We ran SCAN on trigonal PbHgS2 in P3m1 and found that its volume is 27 Å³ per atom.
We ran GGA-PBEsol on rock-salt zinc(II) sulfide (-1.6% (001) biaxial strain) and found that its volume is 16 Å³ per atom. Experimentally, unstrained ZnS (16-layer polytype, P63mc) has a volume of 19.78 Å³/atom (diffraction).
We ran mBEEF on trigonal Mg2Y3Sn in P-3m1 and found that its volume is 27 Å³ per atom.
We ran PET-OMAD-S (machine-learned potential) on monoclinic Sc5In2N7 in C2/m (ordered C2/m structure with 38% unlike-atom pairs) and found that its volume is 12 Å³ per atom.
We ran rVV10 on tetragonal manganese dihydride (MnH2) in I4/mmm (at p = 15 GPa) (remark: not the ground state) and found that its volume is 5 Å³ per atom.
We ran SG4 on orthorhombic Pb2Zn2S3Te in Amm2 and found that its volume is 27 Å³ per atom.
We ran HSE on Lu8O8H7F in R3m (at 10 GPa) and found that its volume is 11 Å³ per atom.
When rock-salt GaN in Fm-3m (-0.75% biaxial strain in the (110) plane) is calculated with LDA, the volume is 9 Å³ per atom. In experiments on unstrained GaN (P63mc), the volume is 11.52 Å³/atom (diffraction).
We ran r²SCAN on trigonal BaSi2 in P-3m1 (-2% uniaxial strain along [1-100]) and found that its volume is 25 Å³ per atom. When unstrained BaSi2 (P-3m1) is measured, the volume is 25.20 Å³/atom (diffraction).
When monoclinic CoAlCl6 in C2/m is calculated with optB88-vdW, the volume is 21 Å³ per atom.
We ran MEAM (force field) on MnFe8Ni3 in Pmmm (at 2.5 GPa) and found that its volume is 12 Å³ per atom.
We ran MACE-MPA-0+D3(BJ) (machine-learned potential) on NbOBr2 in C2 and found that its volume is 23 Å³ per atom.
We ran SevenNet-0 (machine-learned potential) on orthorhombic Ta2Ru3IrCo2 in Pmm2 and found that its volume is 14 Å³ per atom.
We ran r2SCAN+D3(BJ) on rhombohedral silver bismuth telluride (AgBiTe2) in R3m (remark: doubtful: it relaxed to a cell whose proportions differ from the given one's by over 8%) and found that its volume is 37 Å³ per atom. Experimentally, AgBiTe2 (P-3m1) has a volume of 29.89 Å³/atom (diffraction).
We ran HSE on Ba3ZnS4 in R-3c and found that its volume is 29 Å³ per atom.
When Hg3Zn5S6Te2 in P3m1 is calculated with GGA-PBEsol, the volume is 24 Å³ per atom.
When tetragonal CoAlGe in P4/nmm is calculated with r²SCAN, the volume is 14 Å³ per atom.
When tetragonal In2Sc3Ga2N7 in I4mm is calculated with MACE-MPA-0 (machine-learned potential), the volume is 12 Å³ per atom.
When Mn2Zr2CSi2 in I4/mmm is calculated with GGA-PBEsol, the volume is 14 Å³ per atom.
We ran r²SCAN on tetragonal Sc2Pd9Ga in P4/mmm and found that its volume is 15 Å³ per atom.
We ran r²SCAN on orthorhombic TiVCr2N4 in Pmmm and found that its volume is 9 Å³ per atom.
We ran SevenNet-l3i5 (machine-learned potential) on rhombohedral Ba2IrAu in R3m (-1.2% (0001) biaxial strain) and found that its volume is 38 Å³ per atom.
We ran r²SCAN on tetragonal lanthanum bismuthide (LaBi) in P4/mmm (at p = 3 GPa) and found that its volume is 31 Å³ per atom.
We ran SevenNet-l3i5 (machine-learned potential) on tetragonal TaAg in P4/mmm and found that its volume is 18 Å³ per atom.
We ran SOGGA11 on Nb6Mo5Pt in Immm and found that its volume is 16 Å³ per atom.
We ran GGA-PBEsol on chalcopyrite AgAlS2 in I-42d and found that its volume is 21 Å³ per atom. Experiment gives it a volume of 20.80 Å³/atom (diffraction).
When orthorhombic vanadium dioxide (VO2) in Cmcm (+1.5% (001) biaxial strain) is calculated with PET-OMat-S (machine-learned potential), the volume is 13 Å³ per atom. Measurements on unstrained VO2 (P21/c) find a volume of 9.84 Å³/atom (diffraction).
We ran GGA-PBEsol on cubic strontium peroxide (SrO2) in Pa-3 and found that its volume is 16 Å³ per atom. In the lab, SrO2 (I4/mmm) shows a volume of 13.76 Å³/atom (diffraction).
When mitrofanovite Pt3Te4 is calculated with LDA, the volume is 23 Å³ per atom. In experiments on it, the volume is 23.21 Å³/atom (diffraction).
We ran MEAM (force field) on cubic CrMn2Co in Fm-3m and found that its volume is 12 Å³ per atom.
We ran r2SCAN+SOC on Zn6SnSiNF in F-43m and found that its volume is 15 Å³ per atom.
When trigonal Al5InSb2As4 in P3m1 is calculated with revTPSS, the volume is 26 Å³ per atom.